Calculated properties

formula	space group	case	functional	remark	result	experiment
UPt3(0001) surface	P6_3/mmc, no. 194	9.9 Å film	r²SCAN	-	DOS within ~0.2 eV of E_F 0.845 states/eV per atom; degree of spin polarisation around E_F 72.38 %; largest local spin magnetic moment μ_spin 2.112 μB	-
In2PSb	P1	-	HSE06	-	calculated largest gap near E_F 0.545 eV; calculated energy gap between occupied and unoccupied states 0.545 eV	-
HfTiMoSi6	P2, no. 3	Sc atom occupying a Ti lattice site (Sc_{Ti}), 1 in 4	r²SCAN	-	lattice parameter a 4.770 Å; cell length b 6.594 Å; c-axis length 4.786 Å; avg. dopant–NN distance (10 neighbors) 2.738 Å; lattice volume change on a per-atom basis 1.179 %	-
In3Ga3SeTe5	Cm, no. 8	neutral vacancy on the Ga sublattice (V_{Ga}) (site 3 of 3), 36-atom cell, from the pure elements	rVV10	-	formation enthalpy 1.79 eV	-
Mg3La3PdIn2	-	film with its surfaces parallel to the (10-10) planes, about 13 Å thick (on the ordered crystal's own axes)	HSE06	-	electron work function 3.04 eV	-
VFePt2	P4/mmm, no. 123	neutral vanadium-on-Fe antisite defect, 32-atom cell, from the pure elements	LDA	doubtful	formation enthalpy -0.33 eV	-
Sr2CdBiSb	Cmc21	-	MACE-MPA-0 (machine-learned potential)	-	ΔH_f -0.78 eV/atom	-
V2Pt3Zn	P4/mmm, no. 123	-	PBEsol	-	cell volume per atom 13.8 A^3/atom	-
Hf2Zr16Zn3N3	P1, no. 1	close pair	HSE06	doubtful: it includes the strain energy of another functional's geometry	defect pairing energy (negative when pairing is favourable) -0.041 eV	-
CePdSb2	P4/nmm, no. 129	-	r²SCAN	-	DOS within ~0.4 eV of E_F 1.595 states/eV per atom	-
Cs4RhO4(010) surface	C2/m, no. 12	13.2 Å film	PBEsol	-	ionization energy 3.23 eV	-
MgHg2SSe2	Cmc21	(100) surface, 12.7 Å film	LDA	doubtful: it includes the strain energy of another functional's geometry	surface energy γ 0.28 J m⁻²	-
Au2Zn3Sn2	P6_3/mmc, no. 194	Ga atom occupying a Sn lattice site (Ga_{Sn}), 1 in 12	HISS	-	DOS within ~0.4 eV of E_F 0.269 states/eV per atom	-
Ba4Au5Ge3	Cm, no. 8	-	r²SCAN+rVV10+SOC	-	DOS within ~0.4 eV of E_F 0.362 states/eV per atom	-
CuCNS	P63mc	Cd substituting for Cu, 1 in 8	r²SCAN	-	lattice parameter a 3.863 Å; c-axis length 11.05 Å; mean separation between the doped site and its nearest neighbour (NN) 2.253 Å; lattice volume change on a per-atom basis 5.477 %	-
In3Al2P5(010) surface	Cm, no. 8	8.1 Å film	vdW-DF3-opt1	-	ionization energy 5.61 eV	-
BaAl2Sn2(100) surface	P4/nmm, no. 129	7.6 Å film	PET-OMAD-S (machine-learned potential)	-	surface energy γ 0.49 J m⁻²	-
LaRhC2	P4_1, no. 76	-	r²SCAN	-	lattice parameter a 3.981 Å; c-axis length 15.32 Å	a = 3.97, c = 15.331 Å (tetragonal CeRhC2-type, powder XRD)
Sn5Ge5Si2	Pm	C substituting for Ge (next to 2 Ge and 2 Sn), 1 in 10	PBEsol	-	DOS within ~0.4 eV of E_F 0.154 states/eV per atom	-
SrAg2Zn(11-20) surface	R3m, no. 160	6.8 Å film	MS-B86bl	-	calculated band gap E_g 0.00 eV	-
CoPtCu4(11-20) surface	P-3m1, no. 164	7.8 Å film	r²SCAN+rVV10	-	DOS within ~0.2 eV of E_F 0.502 states/eV per atom; degree of spin polarisation around E_F -8.75 %; largest local spin magnetic moment μ_spin 2.065 μB	-
Nb2MnPd(110) surface	P4/mmm, no. 123	8.1 Å film	HSE03	-	calculated band gap E_g 0.00 eV	-
Ti5In3	P63/mcm	neutral N interstitial, 32-atom cell	PBEsol	-	DOS within ~0.4 eV of E_F 1.127 states/eV per atom	-
Hg2Zn2Se3Te	P-4m2, no. 115	Mg atom occupying a Zn lattice site (Mg_{Zn}), 1 in 8	r²SCANh	-	calculated largest gap near E_F 0.679 eV; calculated energy gap between occupied and unoccupied states 0.679 eV	-